Compound	Symmetry	System	Theory	Remark	Result	experimental value
Zr2Al	I4/mmm	-	DFT-LDA	-	mean density of states in a window of roughly ±0.2 eV centred on EF 0.839 states/eV per atom; ⟨vF⟩ 3.863 10⁵ m/s	-
AlNbO4	I41md	+2.25% shear strain between [001] and [100]	r²SCAN	without LO-TO splitting	ω_max(Γ) 867 cm⁻¹	-
Pb2MgS2Se	P-3m1, trigonal	-	GLLB-SC	-	hole effective mass (harmonic mean over directions) 0.287 m_e	-
CdHg2ZnTe2S2	Amm2, orthorhombic	-	PBEsol+U	doubtful: it includes the strain energy of another functional's geometry	energy of mixing ΔE_mix (reference states: CdHg2ZnTe4 and CdHg2ZnS4, both in space group Amm2) 42.16 meV per atom	-
strontium hafnium nitride SrHfN2	P4/nmm, tetragonal	on the lattice of SrTiN2	SCAN+rVV10	-	calculated minimum vertical band gap 1.600 eV	-
titanium tin oxide Ti3SnO8	Immm, orthorhombic	-	MACE-MPA-0+D3(BJ) (machine-learned potential)	-	largest normal-mode wavenumber at the simulation cell's Brillouin-zone center 779.2 cm⁻¹	-
scandium indium aluminum nitride Sc2InAl3N6	P-3m1, trigonal	-	PET-OMAD-S+D3(BJ) (machine-learned potential)	-	lowest zone-centre optic mode frequency (negative when imaginary) 97.97 cm⁻¹; directionally averaged lattice thermal conductivity κL at 300 K 15.01 W/m-K; 300 K lattice thermal conductivity (LTC) transverse to the c axis 16.51 W/m-K; c-axis κ_lat at 300 K 12.02 W/m-K; mean phonon thermal conductivity κph at 300 K, excluding phonon-isotope scattering 15.02 W/m-K	-
Ge3C	R-3m	+2.4% biaxial strain in the (0001) plane	r²SCAN	-	mean atomic volume 18.0 Å^3/atom	-
zinc silicate-III	-	+1% biaxial strain in the (010) plane	GGA-PBEsol	-	lowest zone-centre optic mode frequency (negative when imaginary) 66.38 cm⁻¹; average ε∞ 3.227; static refractive index n(0) averaged over directions 1.796	unstrained Zn2SiO4 (willemite, R-3): refractive index = 1.69 (at 589 nm, single value listed)
Mg4OTe3	R3m, rhombohedral	-	N12	-	hole effective mass (harmonic mean over directions) 0.382 m_e	-
WIr3 intermetallic	Pm-3m, cubic	-	TPSS	-	mean density of states in a window of roughly ±0.2 eV centred on EF 0.706 states/eV per atom; ⟨vF⟩ 4.605 10⁵ m/s	-
Ti6PtIn intermetallic	Pm-3, cubic	-	PET-MAD-S 1.6 (machine-learned potential)	-	Hill shear modulus 52.52 GPa; Young's modulus (Voigt–Reuss–Hill average) 138.3 GPa; c11 215.0 GPa; c12 81.20 GPa; c44 44.65 GPa; Poisson's ratio νH in the Hill approximation 0.317	-
PtAg3 intermetallic	P6_3/mmc, hexagonal	-	GGA-PBEsol	-	E_f 0.03 eV atom⁻¹	-
Cu2GaBTe3Se	P1, triclinic	-	HSE	-	E_f -0.23 eV atom⁻¹	-
VPt intermetallic	P4/mmm, tetragonal	+1% biaxial strain in the (001) plane	PET-OMat-S (machine-learned potential)	-	mean atomic volume 14.4 Å^3/atom	unstrained VPt (P4/mmm): volume = 14.08 Å³/atom (diffraction)
potassium titanium tungsten nitride K2TiWN4	I-4, tetragonal	-	GGA-PBEsol	-	average ε∞ 6.532; static refractive index n(0) averaged over directions 2.556	-
Cs3Rb3Au2Br4	C2/m	-	r²SCAN	-	E_f -1.49 eV atom⁻¹	-
PbCd3S2Te2	P3m1, trigonal	-	GGA-PBEsol	-	me* 0.17 m_e	-
lutetium nickel arsenide LuNiAs	P6_3/mmc, hexagonal	-	r²SCAN	-	c44 53.66 GPa; Poisson's ratio νH in the Hill approximation 0.306; polycrystalline longitudinal elastic wave velocity vl 4.446 km s⁻¹; shear sound speed (polycrystalline) 2.352 km s⁻¹; θD^el 303.6 K	-
copper germanide Cu8Ge	I4/mmm, tetragonal	-	SevenNet-0 (machine-learned potential)	-	Hill shear modulus 27.68 GPa; Young's modulus (Voigt–Reuss–Hill average) 77.62 GPa; c11 180.9 GPa; c12 99.83 GPa; c13 118.8 GPa; c33 156.6 GPa	-
VSi2C3	P3m1, trigonal	-	DFT-LDA	-	mean density of states in a window of roughly ±0.2 eV centred on EF 0.500 states/eV per atom; largest atomic spin magnetic moment 0.000 μ_B	-
HfPtAu2 intermetallic	P4/mmm, tetragonal	-	HSE12s	without LO-TO splitting	ω_max(Γ) 142 cm⁻¹	-
YTi2Ru3 intermetallic	P4/mmm, tetragonal	-	HSE	without LO-TO splitting	ω_max(Γ) 370 cm⁻¹	-
CuBO2	C2/m	-	GGA-PBEsol	-	⟨d⟩ from the Cu site to its 2 NNs 1.877 Å	-